Calculated properties

Experimentally, YFe4Ge2 (Pnnm) has an ordered moment of 0.63 μB (polycrystal, for Fe, 1.5 K, neutron powder diffraction). YFe4Ge2 (P42/mnm) was studied in HSE06, where its electronic density of states near the Fermi level (within about 0.4 eV) equals 0.428 states/eV per atom, its spin polarization around the Fermi energy equals -25.06 % and its highest spin moment of any atom equals 2.849 μ_B.